PET-OMat-S (machine-learned potential) predicts that cubic lead scandium niobate in Fm-3m, no. 225 has a mean atomic volume of 14 A^3/atom.

DFT-PBEsol gives OsSc2LiO6 in P2_1/c, no. 14 (+0.5% biaxial strain in the (001) plane) a mean atomic volume of 10 A^3/atom.

MACE-MPA-0 (machine-learned potential) predicts that ordered MgS0.5Se0.25Te0.25 in P3m1, no. 156 (+2% biaxial strain in the (0001) plane) has a mean atomic volume of 27 A^3/atom.

AM05 gives AuNb in P4/mmm, no. 123 a mean atomic volume of 17 A^3/atom.

DFT-r2SCAN predicts that Co3Ni3Sn2 in R3m has a mean atomic volume of 13 A^3/atom.

DFT-r2SCAN predicts that NbZn2Co in P4/mmm has a mean atomic volume of 14 A^3/atom.

DFT-HSE06 gives Bi2SbTe4 in Imma, no. 74 a mean atomic volume of 35 A^3/atom.

DFT-HSE06 predicts that CoFeRu4Sc6 in P4/mmm, no. 123 (+2% uniaxial strain along [100]) (remark: doubtful) has a mean atomic volume of 17 A^3/atom.

DFT-PBEsol predicts that Al5AgCo4 in P4/mmm, no. 123 has a mean atomic volume of 12 A^3/atom.

DFT-r2SCAN gives Au2V in Cmcm, no. 63 (+1.2% biaxial strain in the (010) plane) a mean atomic volume of 17 A^3/atom. Experimentally, unstrained Au2V (Cmcm) has a volume of 15.93 Å³/atom (diffraction).

DFT-r2SCAN gives Ti5Al in Cmmm a mean atomic volume of 17 A^3/atom.

SevenNet-0 (machine-learned potential) gives InMn2N in P6_3/mmc, no. 194 (remark: not the ground state) a mean atomic volume of 12 A^3/atom.

r²SCAN+D3(BJ) gives tantalum diselenide in R-3m, no. 166 (+0.8% uniaxial strain along [1-100]) a mean atomic volume of 23 A^3/atom. Experiment gives unstrained TaSe2 (P63/mmc) a volume of 21.58 Å³/atom (diffraction).

DFT (LDA) predicts that 4H-silicon carbide has a mean atomic volume of 10 A^3/atom. Measurements on SiC (R3m) find a volume of 10.33 Å³/atom (diffraction).

r²SCAN+rVV10 gives C6H18Cr2N12 in R-3, no. 148 (-0.8% uniaxial strain along [1-100]) a mean atomic volume of 10 A^3/atom.

DFT-PBEsol gives Al4CoHf2 in Cm, no. 8 a mean atomic volume of 16 A^3/atom.

DFT-PBEsol predicts that Al4Co3 in I4/mmm, no. 139 (+0.75% biaxial strain in the (001) plane) has a mean atomic volume of 12 A^3/atom.

DFT-PBEsol predicts that Ag4Ni3Rh in R3m, no. 160 has a mean atomic volume of 14 A^3/atom.

rVV10 predicts that C4H12P10S8 in P-1, no. 2 (at 2 GPa) has a mean atomic volume of 15 A^3/atom.

DFT-HSE06 predicts that Sn2V in Fddd, no. 70 has a mean atomic volume of 20 A^3/atom. Measurements on it find a volume of 20.24 Å³/atom (diffraction).

LAK gives NbGeAs in P4/nmm a mean atomic volume of 18 A^3/atom.

DFT-PBEsol predicts that In2ZnGeN4 in I-42m, no. 121 has a mean atomic volume of 13 A^3/atom.

DFT-r2SCAN gives Bi2GaS4I in C2/m a mean atomic volume of 27 A^3/atom.

HSEsol gives CoCu4Al2 in R-3m (remark: doubtful) a mean atomic volume of 12 A^3/atom.

TM predicts that TaPt3 in Pm-3m (+2% biaxial strain in the (110) plane) has a mean atomic volume of 16 A^3/atom. In the lab, unstrained TaPt3 (Pmmn) shows a volume of 15.39 Å³/atom (diffraction).

DFT-PBEsol gives CuAsTe3 in Cmc2_1, no. 36 a mean atomic volume of 27 A^3/atom.

DFT-r2SCAN gives CdBa5 in C2/m, no. 12 a mean atomic volume of 56 A^3/atom.

DFT-PBEsol predicts that Rb2TeO2F4 in I4/m, no. 87 (-2.25% uniaxial strain along [100]) (remark: doubtful: two programs disagree under PBEsol) has a mean atomic volume of 19 A^3/atom.

SevenNet-l3i5 (machine-learned potential) predicts that SnTi2PbO6 in Fm-3m, no. 225 (at 8 GPa) has a mean atomic volume of 12 A^3/atom.

DFT-PBEsol gives K6AsBi in P-6m2 (+0.5% biaxial strain in the (10-10) plane) a mean atomic volume of 41 A^3/atom.

DFT-r2SCAN gives GaNb4C2 in R-3m, no. 166 (+2% uniaxial strain along [11-20]) a mean atomic volume of 14 A^3/atom.

DFT-PBEsol predicts that PbCaTe2 in P4/mmm, no. 123 has a mean atomic volume of 32 A^3/atom.